TaSiNi12Ga2 (I4/mmm) was studied in DFT-r2SCAN, where its volume equals 11.1 Å³ per atom.
Within optB88-vdW, Cs2CdZnF6 (Fm-3m) is found to have a volume of 16.8 Å³ per atom.
La3In2Ga (P-3m1) (+1.6% biaxial strain in the (11-20) plane) was studied in MACE-MPA-0 (machine-learned potential), where its volume equals 30.1 Å³ per atom.
ordered Mg₀.₅Hg₀.₅Se (R3m) was studied in DFT-r2SCAN, where its volume equals 27.9 Å³ per atom.
Within DFT-PBEsol, CuZn₅O₆ (P3m1) (remark: doubtful: the cell isn't fully relaxed) is found to have a volume of 11.7 Å³ per atom.
quaternary Heusler CrFeCoGe (F4̄3m) was studied in DFT-r2SCAN, where its volume equals 11.4 Å³ per atom.
ScGa2Al2 (I4/mmm) was studied in r2SCAN-L, where its volume equals 17.7 Å³ per atom.
Within PET-OMat-S (machine-learned potential), PbMgSeTe (P4mm) is found to have a volume of 29.6 Å³ per atom.
CoAl5 (P4/mmm) was studied in DFT-r2SCAN, where its volume equals 14.4 Å³ per atom.
KBa₂BiO₅ (Immm) (-1% biaxial strain in the (010) plane) was studied in DFT-r2SCAN, where its volume equals 18.6 Å³ per atom.
Within DFT-PBEsol, beta-NiZn (Pm-3m) is found to have a volume of 11.5 Å³ per atom. Experimentally, it has a volume of 12.30 Å³/atom (diffraction).
ErOF (R3̄m) was studied in PET-OMat-S (machine-learned potential), where its volume equals 13.0 Å³ per atom.
Within DFT-PBEsol, Ba₂Al₂O₅ (P4/mmm) is found to have a volume of 13.1 Å³ per atom.
PbCd₃S₄ (Pm) (+1.5% biaxial strain in the (001) plane) was studied in DFT-PBEsol, where its volume equals 26.7 Å³ per atom.
InGa6As3Sb4 (R3m) (-3% biaxial strain in the (0001) plane) was studied in DFT-r2SCAN, where its volume equals 25.9 Å³ per atom.
hexagonal WSi2 (P6222) (+0.8% uniaxial strain along [1-100]) was studied in DFT-PBEsol, where its volume equals 13.4 Å³ per atom. In the lab, unstrained WSi2 (I4/mmm) shows a volume of 13.48 Å³/atom (diffraction).